monoclinic C32H24N2O8Rh2 [C2/m] / r²SCAN+rVV10 / formation energy -0.22 eV/atom
orthorhombic Li2Ga2GeS6 [Fdd2] / r2SCAN meta-GGA / formation energy -0.94 eV/atom
monoclinic ZnH2P2O7 [C2/c] / r2SCAN meta-GGA / formation energy -1.95 eV/atom
tetragonal Hf2FeZn [P4/mmm] / r2SCAN meta-GGA / formation energy -0.17 eV/atom
cubic Rb2CaMnCl6 [Fm-3m] / r²SCAN+U+rVV10 / formation energy -2.25 eV/atom
hexagonal ThMgHg [P-62m] / r2SCAN meta-GGA / formation energy -0.31 eV/atom
monoclinic Rb3PrSm2Te6 [C2/m] / r²SCAN+rVV10 / formation energy -1.67 eV/atom
monoclinic MgFe3P2 [C2/m] / r2SCAN meta-GGA / formation energy -0.37 eV/atom
rhombohedral Mg2PBr [R-3m] / r2SCAN meta-GGA / formation energy -1.08 eV/atom
monoclinic Li2V3WN6 [C2/m] / r2SCAN meta-GGA / formation energy -1.06 eV/atom
C20H17NO [P-1] / r²SCAN+rVV10 / formation energy -0.05 eV/atom
monoclinic Sc3PTe2 [C2/m] / r2SCAN meta-GGA / formation energy -1.49 eV/atom
monoclinic RbRa2IrO6 [P2_1/c] / r2SCAN meta-GGA / formation energy -1.80 eV/atom
monoclinic Cr2Ni5Rh5 [C2/m] / r2SCAN meta-GGA / formation energy 0.00 eV/atom
KNaAgCl3 [P21/m] / r²SCAN+rVV10 / formation energy -1.66 eV/atom
SrCu2GeS4 [C2] / r2SCAN meta-GGA / formation energy -0.91 eV/atom
monoclinic Rb2Nb2P2S11 [P2_1/m] / r²SCAN+rVV10 / formation energy -0.94 eV/atom
tetragonal Y4ScTe5 [I4/m] / r²SCAN+rVV10 / formation energy -1.49 eV/atom
triclinic Rb2U3O8(IO3)4 [P-1] / r2SCAN meta-GGA / formation energy -1.78 eV/atom
tetragonal BaPd2Bi2 [P4/nmm] / r²SCAN+rVV10 / formation energy -0.70 eV/atom
cubic Sr3SbI3 [Pm-3m] / r²SCAN+rVV10 / formation energy -1.75 eV/atom
RbTlCdBr6 [P312] / r²SCAN+rVV10 / formation energy -1.04 eV/atom
tetragonal BaZnSe2 [P4_2/m] / r²SCAN+rVV10 / formation energy -1.47 eV/atom
monoclinic Ni8Al2Sn [C2/m] / r2SCAN meta-GGA / formation energy -0.28 eV/atom
monoclinic Mn2Au8Zn [C2/m] / r2SCAN meta-GGA / formation energy -0.20 eV/atom
orthorhombic anhydrous magnesium sulfate (MgSO4) [Pmn2_1] / r2SCAN meta-GGA / formation energy -2.10 eV/atom; vs experimental value: MgSO4 (orthorhombic): formation enthalpy -1278.2 kJ/mol (298 K)
K3Ag3ZnF8 [R-3m] / r2SCAN meta-GGA / formation energy -2.14 eV/atom
B2 TiCu [Pm-3m] / r2SCAN meta-GGA / formation energy -0.09 eV/atom; vs experimental value: TiCu (P4/nmm): formation enthalpy -0.115 eV/atom (powder, calorimetry)
Cu4ScTe4 [I-42m] / r2SCAN meta-GGA / formation energy -0.41 eV/atom
monoclinic BaSiS3 [C2/c] / r²SCAN+rVV10 / formation energy -1.52 eV/atom
monoclinic CaLa2Cr2Ti2O12 [C2] / r²SCAN+U / formation energy -3.08 eV/atom
hexagonal LaPd2Ga3 [P6/mmm] / r2SCAN meta-GGA / formation energy -0.80 eV/atom